DFT results

Formula  Symmetry  System  Theory  Result  observed
Th₂InGe₂  #127  (001) slab  RPBE  energy of CH4's fragments side by side in RPBE -0.59 eV  -
Be3N2  Ia-3  -  r2SCAN meta-GGA  theoretical least direct gap 3.99 eV  Be3N2 (Ia-3): band gap = 3.8 eV (film, ellipsometry)